compound & symmetry & observed & method & result \\
\hline
rock-salt AgF & - & formation enthalpy = -205 kJ/mol (at 298 K, from a thermochemical table) & optB88-vdW & formation energy -1.05 eV/atom \\
fcc Rh & - & volume = 13.75 Å³/atom (diffraction) & MS2 & volume 13.6 Å³/atom \\
diamond cubic Si & #227 & zone-centre TO phonon = 520 cm⁻¹ (diamond, single crystal, Raman), zone-centre LO phonon = 15.53 THz, or 518 cm⁻¹ (degenerate LO and TO at zone centre) & r2SCAN+D4 & TO phonon at Γ 523 cm⁻¹; LO phonon at Γ 523 cm⁻¹ \\
ZrCuCsS3 & #63 & band gap = 1.42 eV (diffuse reflectance) & revPBE & calculated least direct gap 0.71 eV \\
rock-salt MgS & - & a = 5.2 Å (298 K, X-ray powder diffraction) & r2SCAN+rVV10 & lattice constant a 5.190 Å \\
rutile-type MnF2 & - & bulk modulus = 88.3 GPa (single crystal, Voigt-Reuss-Hill average of measured single-crystal constants) & RPBE & bulk modulus 72 GPa \\
Al2ZnO4 spinel & - & shear modulus = 95.1 GPa (gahnite, Voigt-Reuss-Hill average, Brillouin scattering), Young's modulus = 242 GPa (spinel, ceramic, fully dense), C11 = 295 GPa (spinel, single crystal, 298 K, Brillouin scattering), C12 = 163 GPa (spinel, single crystal, 298 K, Brillouin scattering) & vdW-DF-cx & isotropic shear modulus 103 GPa; isotropic Young's modulus 264 GPa; isotropic Poisson's ratio 0.280; elastic constant C11 287 GPa; elastic constant C12 156 GPa; elastic constant C13 156 GPa \\
Pb3B3O10N & #62 & a = 10.348, b = 7.891, c = 11.212 Å (293 K, diffraction, on the paper's own axes) & DFT (PBE) & lattice constant a 10.696 Å; lattice constant b 8.221 Å; lattice constant c 11.294 Å \\
delafossite CrPdO2 & - & - & SCAN, Reuss's bound, as under hydrostatic pressure & bulk modulus 183 GPa \\
L12 Pd3La & #221 & - & DFT (r2SCAN) & formation energy -0.82 eV/atom \\
CdGdCsSe3 & #63 & band gap = 2.54 eV (single crystal, (001) face) & HSEsol & calculated band gap 3.04 eV \\
Li2Pd3B & P4332 & a = 6.753 Å (filled β-Mn type) & DFT-LDA & lattice constant a 6.661 Å \\